{"formula": "Bi8Se3S", "sg": "P3m1, no. 156", "xc": "DFT-PBE", "lattice constant a [Å]": 4.229, "lattice constant c [Å]": 24.35, "density [g/cm³]": 8.547, "mean distance to the nearest neighbour [Å]": 3.027, "shortest distance from S to its first shell of neighbours [Å]": 2.912, "longest distance from S to its first shell of neighbours [Å]": 3.247}
{"formula": "niobium phosphide", "sg": "P6_3mc, no. 186", "xc": "DFT-PBE", "remark": "doubtful", "density of states within about 0.2 eV of the Fermi level [states/eV per atom]": 0.421}
{"formula": "wurtzite aluminum antimonide", "sg": "P6_3mc, no. 186", "case": "+0.75% biaxial strain parallel to (0001)", "xc": "DFT (LDA)", "lattice constant a [Å]": 4.353, "lattice constant c [Å]": 7.090, "density [g/cm³]": 4.245, "mean distance to the nearest neighbour [Å]": 2.663, "shortest distance from Sb to its first shell of neighbours [Å]": 2.663, "longest distance from Sb to its first shell of neighbours [Å]": 2.664, "experiment": "unstrained AlSb (cubic, F-43m): density = 4.26 g/cm³ (298 K)"}
{"formula": "MgMnSe2 (magnesium manganese selenide)", "sg": "P-4m2, no. 115", "xc": "DFT-HSE06", "largest spin moment on one atom [μB]": 4.362}
{"formula": "otavite (cadmium carbonate)", "case": "+0.75% biaxial strain parallel to (10-10)", "xc": "MS2", "theoretical band gap [eV]": 3.08}
{"formula": "TaNbBi2O10 (tantalum niobium bismuth oxide)", "sg": "Pm, no. 6", "case": "cell parameters taken from TaNbV2O10", "xc": "DFT-r2SCAN", "remark": "doubtful", "hole mass (harmonic mean over directions) [m_e]": 2.878}
{"formula": "MnFe7B4 (manganese iron boride)", "sg": "Cmm2, no. 35", "case": "+1.2% biaxial strain parallel to (001)", "xc": "MACE-MPA-0 (machine-learned potential)", "volume [Å³ per atom]": 9.1}
{"formula": "SnGeO2S2", "sg": "Cmmm", "xc": "DFT-PBE", "remark": "doubtful", "density of states within about 0.2 eV of the Fermi level [states/eV per atom]": 0.130}
{"formula": "Mg2Cd2SeTe3", "sg": "Amm2, no. 38", "case": "+2% [001] uniaxial strain", "xc": "DFT-PBE", "energy relative to the unstrained cell [meV/atom]": 0.949, "uniaxial stress, positive in tension [GPa]": 0.484}
{"formula": "ZnSn3O4 (zinc tin oxide)", "sg": "P4mm, no. 99", "xc": "rev-vdW-DF2", "volume [Å³ per atom]": 17.7}
{"formula": "sodium germanate", "sg": "Cmc2_1, no. 36", "case": "+1.5% biaxial strain parallel to (001)", "xc": "GLLB-SC", "theoretical band gap [eV]": 6.51}
{"formula": "α-gallium nitride", "case": "biaxially strained by +2% in the (0001) plane, cell otherwise fixed", "xc": "DFT-PBE", "static permittivity": 11.7, "experiment": "unstrained GaN (wurtzite, P63mc): static permittivity = 8.9"}
{"formula": "Ga3ScO6 (gallium scandium oxide)", "sg": "Cm, no. 8", "xc": "DFT-PBEsol", "theoretical smallest direct gap [eV]": 2.844}
{"formula": "SnSi3O8", "sg": "C2/m, no. 12", "case": "-2% biaxial strain parallel to (010)", "xc": "DFT-r2SCAN", "mean electron mass [electron masses]": 0.41}
{"formula": "W2Mo2Se3Te5", "sg": "Pm, no. 6", "case": "+1% [010] uniaxial strain", "xc": "r²SCAN+rVV10", "theoretical band gap [eV]": 0.00}
{"formula": "GeSn5", "sg": "P3m1, no. 156", "case": "-4.5% [0001] uniaxial strain", "xc": "GFN1-xTB (tight binding)", "energy relative to the unstrained cell [meV/atom]": 10.24, "uniaxial stress, positive in tension [GPa]": -2.388}
{"formula": "LaLuO3", "sg": "P3m1", "case": "+1% biaxial strain in the (0001) plane", "xc": "DFT-PBE", "energy relative to the unstrained cell [meV/atom]": 1.977, "mean in-plane stress, positive in tension [GPa]": 2.274}
{"formula": "Ta2NbN3 (tantalum niobium nitride)", "sg": "Cm, no. 8", "case": "biaxially strained by +2% in the (001) plane, cell otherwise fixed", "xc": "DFT-PBE", "density of states within about 0.2 eV of the Fermi level [states/eV per atom]": 0.048, "energy relative to the unstrained cell [meV/atom]": 20.91, "mean in-plane stress, positive in tension [GPa]": 14.45}
{"formula": "calcium hydride", "sg": "Fm-3m, no. 225", "case": "P = 1.5 GPa", "xc": "DFT-PBEsol", "volume [Å³ per atom]": 12.5, "experiment": "CaH2 (Pnma) at ambient pressure: volume = 11.98 Å³/atom (diffraction)"}
{"formula": "GeSi2O6", "sg": "C2, no. 5", "case": "under uniaxial strain of -2.4% in the [001] direction, other dimensions fixed", "xc": "PW91", "hole mass (harmonic mean over directions) [m_e]": 3.158, "energy relative to the unstrained cell [meV/atom]": 2.839, "uniaxial stress, positive in tension [GPa]": -2.969}
{"formula": "NbZr5N6 (niobium zirconium nitride)", "sg": "C2/m, no. 12", "xc": "PET-MAD-S 1.6 (machine-learned potential)", "lowest optical phonon at the zone centre (negative if imaginary) [cm⁻¹]": 87.36}
{"formula": "NaSnP (sodium tin phosphide)", "sg": "P6_3mc, no. 186", "case": "+1% biaxial strain parallel to (10-10)", "xc": "DFT-PBE", "remark": "doubtful", "hole mass (harmonic mean over directions) [m_e]": 0.458}
{"formula": "SnSb2Te4", "case": "two-dimensional crystal", "xc": "DFT-PBE", "mean in-plane Young's modulus of the sheet [N/m]": 72.09}
{"formula": "BaAl4 intermetallic", "sg": "I4/mmm, no. 139", "case": "+1.5% biaxial strain parallel to (001)", "xc": "DFT (LDA)", "theoretical band gap [eV]": 0.00}